Computed values

Ni4 Pd1 Pt1 (Pmm2, No. 25); r2SCAN meta-GGA; E_f 0.0 eV per atom
ZnIn2SnSb4 (P-421m); r²SCAN+rVV10; E_f -0.1 eV per atom
Bi1 Mg3 O5 (P1, No. 1); r²SCAN+rVV10; E_f -2.3 eV per atom
Co4 Pd1 (C2/c, No. 15); r²SCAN+rVV10; E_f 0.1 eV per atom
B3 F1 H4 Mg4 O6 (C2/c, No. 15); r²SCAN+rVV10; E_f -2.1 eV per atom
Al1 Li1 Mn2 (Fm-3m, No. 225); r2SCAN meta-GGA; E_f -0.1 eV per atom
Cu2 Ge1 Mo1 O6 (P-1, No. 2); r2SCAN meta-GGA; E_f -1.5 eV per atom
Cu3 Ga2 In3 P2 S6 (I-42m, No. 121); r²SCAN+rVV10; E_f -0.6 eV per atom
Ba1 Na4 Te3 (R-3m, No. 166); r²SCAN+rVV10; E_f -1.4 eV per atom
Mg2ZrCr (P21/m); r2SCAN meta-GGA; E_f 0.1 eV per atom
Ca3N2 (P-4c2); r2SCAN meta-GGA; E_f -0.6 eV per atom; vs observed: Ca3N2 (Ia-3): formation enthalpy -431 kJ/mol (298 K, Barin thermochemical tables)
Cd1 Te1 (Pnnm, No. 58); HSE06+D3; E_f -0.4 eV per atom; vs observed: Cd1 Te1 (F-43m): formation enthalpy -0.479 eV/atom (single crystal, 298 K)
O5 Sn1 V2 (C2/c, No. 15); r²SCAN+U+rVV10; E_f -2.3 eV per atom
O7 Ru1 V2 (Fmmm, No. 69); r²SCAN+rVV10; E_f -2.0 eV per atom
Cu2 O6 Se1 (P-1, No. 2); r²SCAN+U; E_f -0.7 eV per atom
Zn2OSe (P4/nmm); r²SCAN+rVV10; E_f -0.9 eV per atom